Compound  Symmetry  System  Functional  Remark  Result  lab value
GeSi7  P3m1  -  rVV10  -  computed width of the largest electronic gap close to E<sub>F</sub> 0.414 eV; computed E<sub>gap</sub> (HOMO-LUMO) 0.414 eV  -
Hg2ZnTe3  Imm2  (010) surface, 20.6 Å film  DFT-PBE  -  electron affinity 4.69 eV  -
RuIrCo(11-20) slab  P3m1  3.9-Å-thick slab  DFT (LDA)  doubtful  electronic density of states near the Fermi level (within about 0.2 eV) 1.590 states/eV per atom  -
boron nitride  -  2D sheet  HSE06@PBE  -  electron affinity 0.98 eV  -
SnGe<sub>3</sub>(11-20) slab  P3m1  6.2 Å film with H-terminated surfaces  DFT-PBE  -  electron affinity 3.17 eV  -
Pb<sub>2</sub>SeS  P4/mmm  -  DFT-PBEsol  -  computed band gap E<sub>g</sub> 0.26 eV  PbS0.5Se0.5 (alloy, Fm-3m): band gap = 0.33 eV (300 K)
thortveitite-type magnesium pyroarsenate  -  -  DFT-PBE  -  computed band gap E<sub>g</sub> 3.22 eV  -
Si<sub>4</sub>Sn<sub>3</sub>Ge  Pm  -  GFN1-xTB (tight binding)  -  B<sub>0</sub> 67 GPa  -
SnSiC<sub>2</sub>  R3m  substitutional lead impurity at the silicon site, site fraction 1/7  DFT-PBE  -  computed width of the largest electronic gap close to E<sub>F</sub> 1.185 eV; computed E<sub>gap</sub> (HOMO-LUMO) 1.185 eV  -
Hf<sub>4</sub>Al<sub>2</sub>CN  P-3m1  neutral interstitial aluminum, 32 atoms per supercell  DFT-PBEsol  -  electronic density of states near the Fermi level (within about 0.4 eV) 0.335 states/eV per atom  -
WMo<sub>2</sub>S<sub>4</sub>Se<sub>2</sub>  Cm  2D sheet, thickness of 2 layers  PBE+D3(BJ)  doubtful  effective mass of electrons 0.73 m₀  -
KAgSb<sub>2</sub>S<sub>4</sub>(100) slab  C2  6.8-Å-thick slab  DFT-r2SCAN  -  VBM depth below vacuum 4.99 eV  -
cerussite (lead carbonate)  Pnma  (010)-oriented surface, 5.2-Å-thick slab  HSE06@PBE  -  VBM depth below vacuum 7.89 eV  -
Nb<sub>5</sub>V<sub>2</sub>(100) slab  C2/m  13.9-Å-thick slab  DFT-r2SCAN  doubtful: it includes the strain energy of another functional's geometry  specific surface energy 2.29 J/m²  -
Ti<sub>4</sub>CN(100) slab  I-4m2  6.2-Å-thick slab  DFT-PBEsol  -  electronic density of states near the Fermi level (within about 0.2 eV) 0.741 states/eV per atom  -
Ca<sub>2</sub>SeTe(11-20) slab  R3m  7.1-Å-thick slab  WC  -  electron affinity 2.64 eV  -
InGaS2  -  sheet  PBEsol+D3  -  effective mass of electrons 0.21 m₀  -
GaAlP2  P-4m2  Si substituting for Ga, 1 in 8  PET-OMat-S+D3(BJ) (machine-learned potential)  -  substitution energy E<sub>sub</sub> 0.59 eV  -
cubic strontium titanate  -  -  SevenNet-l3i5 (machine-learned potential)  -  B<sub>0</sub> 165 GPa  bulk modulus = 174 GPa
WO3  Cmcm  F substituting for O (next to 2 W), 8.33% F  DFT-PBE  doubtful  total spin moment per cell 0.207 Bohr magnetons; largest local spin magnetic moment μ<sub>spin</sub> 0.052 Bohr magnetons  -
KAg2AsO4  I-42m  (100) surface, 8.8 Å film  DFT-PBEsol  -  electron affinity 4.66 eV  -
cesium hexafluorogermanate(110) slab  Fm-3m  13.0-Å-thick slab  DFT-PBEsol  -  specific surface energy 0.18 J/m²  -
HZO  -  (010) slab, around 10 Å in thickness, indices relative to the ordered structure's axes  DFT (LDA)  -  VBM depth below vacuum 7.40 eV  -
WMoTe4  Pmma  -  DFT (LDA)  without LO-TO splitting  maximum zone-center phonon frequency (no LO-TO splitting) 284 cm⁻¹  -